First-principles data

We ran DFT (r2SCAN) on cubic intermetallic Ta3TiMn8Ga4 (No. 221) (remark: doubtful) and found that its V/N is 14 Å³/atom. We ran SG4 on tetragonal ordered Ta1.5Nb0.5Mo (No. 139) ((001) in-plane biaxial strain of -0.5%) and found that its V/N is 17 Å³/atom. When cubic TaCoGe (tantalum cobalt germanide) (No. 216) is calculated with MACE-MPA-0 (machine-learned potential), the V/N is 16 Å³/atom. We ran DFT (PBEsol) on Li5SbO5 (C2/m) and found that its V/N is 10 Å³/atom. Experimentally, Li5SbO5 (C2/m) has a volume of 9.64 Å³/atom (diffraction). When tetragonal LaCoGe3 (lanthanum cobalt germanide) (No. 107) ((001) in-plane biaxial strain of -1%) is calculated with DFT (r2SCAN), the V/N is 18 Å³/atom. Experiment gives unstrained LaCoGe3 (I4mm) a volume of 18.67 Å³/atom (diffraction). When tetragonal intermetallic CrAu2 (No. 139) (+2.4% strain applied along the [001] axis) is calculated with r2SCAN+rVV10, the V/N is 17 Å³/atom. When tetragonal ZrPtGe2 (zirconium platinum germanide) (No. 129) is calculated with DFT (LDA), the V/N is 17 Å³/atom. When cubic Cr2AuSe4 (chromium gold selenide) (No. 227) is calculated with DFT (PBEsol), the V/N is 21 Å³/atom.